crystal	space group	case	measured	method	remark	result
SnSe	P3m1	on the lattice of SnS	unstrained SnSe (Pnma): band gap 0.88 eV (polycrystal, 95% dense, UV-Vis-NIR reflectance)	DFT-HSE06	-	theoretical E_gap 0.00 eV
LiClF2	C2/m	-	-	r²SCAN0	-	theoretical E_gap 4.71 eV
Sr5MgS6	C2/m	-	-	DFT-PBEsol	-	theoretical minimum direct band gap 2.857 eV
Hf2ZrSeTe5	P3m1	at 4 GPa	-	SCAN+rVV10	-	cell volume per atom 26.5 Å3/atom
Sc3Ti3W2Zn4	I4/mmm	-	-	PET-OMat-S (machine-learned potential)	-	Voigt–Reuss–Hill shear modulus 35.27 GPa; Hill-averaged Young's modulus 94.26 GPa; highest Gamma-point phonon wavenumber of the calculated cell 249.1 cm^-1; Hill-averaged Poisson ratio 0.336; longitudinal sound velocity vl (polycrystalline) 4.448 km/s; aggregate shear-wave velocity VS 2.209 km/s
LaPt2Cd2	I4/mmm	-	-	DFT-r2SCAN	-	resistivity ρ at 300 K 21.2 μΩ cm
Ge3S2Se	Cmcm	-	-	r²SCAN+rVV10	-	theoretical minimum direct band gap 0.264 eV
Hf3Ru2Au	P4/mmm	-	-	WC	-	theoretical E_gap 0.00 eV
Ra2ScBiO6	Fm-3m	-	-	PET-MAD-S 1.6 (machine-learned potential)	-	bulk modulus 122 GPa
In2AlAs2N	Imm2	-	-	r²SCAN+D4	doubtful: it includes the strain energy of another functional's geometry	heat of formation -0.31 eV atom⁻¹
La4PAsSb2	P2/m	+0.5% uniaxial strain along [001]	-	DFT-r2SCAN	-	lowest ω_opt(Γ) (< 0 if imaginary) 69.82 cm^-1
2H-copper(I) aluminate	P63/mmc	biaxially strained by +0.8% in the (10-10) plane	unstrained CuAlO2 (P63/mmc): volume 9.99 Å³/atom (diffraction)	DFT-r2SCAN	-	cell volume per atom 10.0 Å3/atom
AlVO4 (aluminum orthovanadate)	F-43m	-	-	PET-OMat-S (machine-learned potential)	-	bulk modulus 96 GPa
ZrTi2Ag3Zn3In3	Cmm2	-	-	MACE-MPA-0 (machine-learned potential)	-	bulk modulus 83 GPa
RbSc2Br7	Cmmm	-	-	r²SCAN+D3(BJ)-ATM	-	electron effective mass 1.14 m0
AlAs	P42/mnm	-	AlAs (zinc blende, F-43m): highest zone-centre phonon 363 cm⁻¹ (Raman)	DFT-PBEsol	without LO-TO splitting	ω_max(Γ) 374 cm^-1